DFT results

SCAN predicts that TiGeO4 [Cmmm] (1 + 1 superlattice) has a strong-absorption onset (α = 10 μm⁻¹) of 3.651 eV, a R(589 nm) of 18.02 %, a real refractive index (589 nm) of 2.475, an imaginary refractive index (589 nm) of 0.006, a real refractive index (193 nm) of 2.321 and an imaginary refractive index (193 nm) of 0.904.

HSE06 predicts that CuBSeS [I212121] (1 + 1 superlattice) has a strong-absorption onset (α = 10 μm⁻¹) of 3.901 eV, a R(589 nm) of 21.86 %, a real refractive index (589 nm) of 2.757, an imaginary refractive index (589 nm) of 0.000, a real refractive index (193 nm) of 2.409 and an imaginary refractive index (193 nm) of 1.796.

TASK predicts that rutile GeO2 [P42/mnm] has a strong-absorption onset (α = 10 μm⁻¹) of 6.088 eV, a R(589 nm) of 8.939 %, a real refractive index (589 nm) of 1.853, an imaginary refractive index (589 nm) of 0.000, a real refractive index (193 nm) of 2.067 and an imaginary refractive index (193 nm) of 0.183. In the lab, GeO2 (P42/mnm) shows a refractive index of 2.016 (crystalline, 6-coordinated Ge, at 589 nm, mean over crystal directions if anisotropic).

revM06 gives CaSb2O4 [C2/m] a strong-absorption onset (α = 10 μm⁻¹) of 5.519 eV, a R(589 nm) of 12.08 %, a real refractive index (589 nm) of 2.066, an imaginary refractive index (589 nm) of 0.000, a real refractive index (193 nm) of 2.962 and an imaginary refractive index (193 nm) of 0.418.

PBEsol predicts that Rb6TeSe5 [P31m] has a strong-absorption onset (α = 10 μm⁻¹) of 2.533 eV, a R(589 nm) of 17.89 %, a real refractive index (589 nm) of 2.465, an imaginary refractive index (589 nm) of 0.024, a real refractive index (193 nm) of 1.321 and an imaginary refractive index (193 nm) of 1.263.

vdW-DF-cx gives cubic SrTiO3 [Pm-3m] a strong-absorption onset (α = 10 μm⁻¹) of 2.577 eV, a R(589 nm) of 24.10 %, a real refractive index (589 nm) of 2.929, an imaginary refractive index (589 nm) of 0.029, a real refractive index (193 nm) of 1.902 and an imaginary refractive index (193 nm) of 0.727. Measurements on it find a refractive index of 2.49 (average index, visible).

r2SCAN gives Sc2AgCuS4 [P2221] (2 + 2 superlattice) a strong-absorption onset (α = 10 μm⁻¹) of 2.264 eV, a R(589 nm) of 29.93 %, a real refractive index (589 nm) of 3.405, an imaginary refractive index (589 nm) of 0.177, a real refractive index (193 nm) of 1.918 and an imaginary refractive index (193 nm) of 1.312.

r2SCAN predicts that cubic LaAlO3 [Pm-3m] has a strong-absorption onset (α = 10 μm⁻¹) of 5.189 eV, a R(589 nm) of 13.02 %, a real refractive index (589 nm) of 2.129, an imaginary refractive index (589 nm) of 0.000, a real refractive index (193 nm) of 2.175 and an imaginary refractive index (193 nm) of 0.806. When LaAlO3 (R-3c) is measured, the refractive index is 2 (at 1240 nm, spectroscopic ellipsometry).

r2SCAN gives InS [Pnnm] a strong-absorption onset (α = 10 μm⁻¹) of 2.367 eV, a R(589 nm) of 30.25 %, a real refractive index (589 nm) of 3.443, an imaginary refractive index (589 nm) of 0.071, a real refractive index (193 nm) of 1.779 and an imaginary refractive index (193 nm) of 1.847.

HSE06 predicts that Cs6TeSe5 [P31m] has a strong-absorption onset (α = 10 μm⁻¹) of 4.215 eV, a R(589 nm) of 10.75 %, a real refractive index (589 nm) of 1.975, an imaginary refractive index (589 nm) of 0.004, a real refractive index (193 nm) of 1.478 and an imaginary refractive index (193 nm) of 1.343.

PBEsol predicts that Ga4Se4TeS [Pmm2] (2 + 2 superlattice) has a strong-absorption onset (α = 10 μm⁻¹) of 2.565 eV, a R(589 nm) of 27.78 %, a real refractive index (589 nm) of 3.224, an imaginary refractive index (589 nm) of 0.121, a real refractive index (193 nm) of 1.728 and an imaginary refractive index (193 nm) of 2.061.

PBEsol gives Rb3Cs3TeSe5 [P31m] (1 + 1 superlattice) a strong-absorption onset (α = 10 μm⁻¹) of 2.489 eV, a R(589 nm) of 19.24 %, a real refractive index (589 nm) of 2.561, an imaginary refractive index (589 nm) of 0.065, a real refractive index (193 nm) of 1.403 and an imaginary refractive index (193 nm) of 0.811.